Computed values

We ran r2SCAN meta-GGA on Ce2FeAl6 [Fm-3m] and found that its maximum magnetic moment on an individual atom is 2.15 μB, its saturation magnetic polarisation J_s is 0.03 T and its absolute value of the spin polarization at E_F is 58 %.
When CaC8O [Pmmm] is calculated with r²SCAN+rVV10, the formation enthalpy is -0.3 eV per atom.
When MAB phase Mn2AlB2 is calculated with r2SCAN meta-GGA, the bulk modulus B_0 is 137 GPa.
When kyawthuite (BiSbO4) is calculated with r²SCANh, the computed minimum direct band gap is 3.79 eV, the calculated density is 8.19 g/cm³ and the E_hull (compound itself excluded from the hull) is 69 meV atom⁻¹.
We ran r²SCAN+U on K2MnP2O7 [Pmmn] and found that its magnetization M is 0.0 Bohr magnetons per atom.
We ran r2SCAN meta-GGA on vanadium iron hydride (VFeH) [P4/nmm] and found that its formation enthalpy is -0.1 eV per atom.
When sodium strontium aluminum fluoride (NaSrAlF6) [F-43m] is calculated with DFT (PBE), the volume per atom is 14 Å³ per atom. In experiments on NaSrAlF6 (Pna21), the volume is 12.72 Å³/atom (diffraction).
When Tl2TeBr6 [I4/m] is calculated with rev-vdW-DF2, the calculated density is 5.70 g/cm³ and the E_hull (compound itself excluded from the hull) is -45 meV atom⁻¹.
When indium chromium fluoride (InCrF5) [C2/c] is calculated with r²SCAN+U+rVV10, the computed energy band gap is 1.8 eV.
We ran AFQMC on the volume (with the RPA's size correction and r²SCAN's curve) on strontium bromide (SrBr2) [C2/m] and found that its volume from auxiliary-field quantum Monte Carlo is 35.12 Å³ per atom and its B_0 (AFQMC) is 16 GPa. As measured, SrBr2 (P4/n) has a volume of 32.22 Å³/atom (diffraction).
When the Pd-Ga compound Pd3Ga [Cmcm] is calculated with DFT (PBE), the formation enthalpy is -0.5 eV per atom.
When LiGeN [R-3m] is calculated with r²SCAN+rVV10, the volume per atom is 13 Å³ per atom.